Crystal & Symmetry & System & Functional & Result & measured \\
\hline
C₃H₇NO₂ & P1̄, no. 2 & at 2 gigapascals & HSE06+D3 & average volume per atom 7.8 A^3/atom & C3H7NO2 (P-1) at ambient pressure: volume = 9.91 Å³/atom (diffraction) \\
C₂HgN₂O₂ & Cmce, no. 64 & at 4.5 gigapascals & HSE06+D3 & calculated direct band gap 4.881 eV & C2HgN2O2 (Cmce) at ambient pressure: optical gap = 4.4 eV (optical measurement) \\
ScO3 & Cmcm & - & DFT (r2SCAN) & average volume per atom 9.9 A^3/atom & - \\
FeGa₅Os₄ & P4/mmm, no. 123 & under biaxial strain of -1.6% in the (110) plane & r²SCAN-L & total magnetic moment per atom 0.16 μ_B/atom & - \\